Crystal & Symmetry & Case & Theory & Remark & Result & observed \\
\hline
CoNi₂PtSi₂ & P3m1 & - & PET-OMat-S (machine-learned potential) & - & C44 54.48 GPa; Poisson's ratio (Voigt–Reuss–Hill average) 0.376; longitudinal wave speed cL in a polycrystal 5.349 km s⁻¹; transverse elastic wave velocity in the polycrystal 2.384 km s⁻¹; ΘD (elastic) 351.8 K & - \\
wurtzite MgTe & - & pressurized to 3 GPa & PBEsol & - & average volume per atom 31.0 Å3/atom & MgTe (P63mc) at ambient pressure: volume = 33.00 Å³/atom (diffraction) \\
CSi₆Sn & P4̄2m & uniaxial strain ∥ [001]: +2.25%, transverse dimensions constant & RPBE & - & total energy per atom referenced to zero strain 3.948 meV per atom; uniaxial stress (tension positive) 2.970 GPa & - \\
CoFe₃ & P4/mmm & - & PBEsol & - & lowest q = 0 optical phonon frequency ν_opt (minus sign if imaginary) 207.3 cm-1 & - \\
S₃Se₅Sn₂W₂ & Pm & - & optB88-vdW & - & density of states within about 0.4 eV of the Fermi energy 0.387 states/eV per atom & - \\
FeMnNi₉Pt & P4mm & biaxial ε∥ = -2.4%, (110) plane & MACE-MPA-0 (machine-learned potential) & - & average volume per atom 11.3 Å3/atom & - \\
K2CuSb & Cmcm & -1% biaxial strain in the (001) plane & PBE & - & average volume per atom 33.1 Å3/atom & - \\
TeTi & Fm3̄m & - & r2SCAN & not the ground state; doubtful: it includes the strain energy of another functional's geometry & E − E(NiAs-type) 173.5 meV per atom & - \\
Ni₂TiZn & Pmmm & - & PBE & - & mass density 7.399 g/cm³; mean distance to the closest neighbouring atom 2.559 angstrom; unit-cell edge length a 3.008 angstrom; cell parameter along the b axis 3.029 angstrom; unit cell dimension c 5.682 angstrom; mean distance d_avg of the 12 nearest atoms from the Ti site 2.677 angstrom & - \\
Ge₂MgO₆Zn & R3 & - & PBE & doubtful: it includes the strain energy of another functional's geometry & formation enthalpy -1.83 eV/atom & - \\
Ca₂F₆Fe & Cmce & - & PBE+U & - & formation enthalpy -3.67 eV/atom & - \\
BiIn₅Sb₄ & R3m & - & PBEsol & - & unit-cell edge length a 4.644 angstrom; unit cell dimension c 56.73 angstrom; mass density 5.973 g/cm³; mean distance to the closest neighbouring atom 2.832 angstrom; shortest center-to-vertex distance in the Sb coordination polyhedron 2.824 angstrom; distance from Sb to its farthest first-shell neighbor 2.835 angstrom & - \\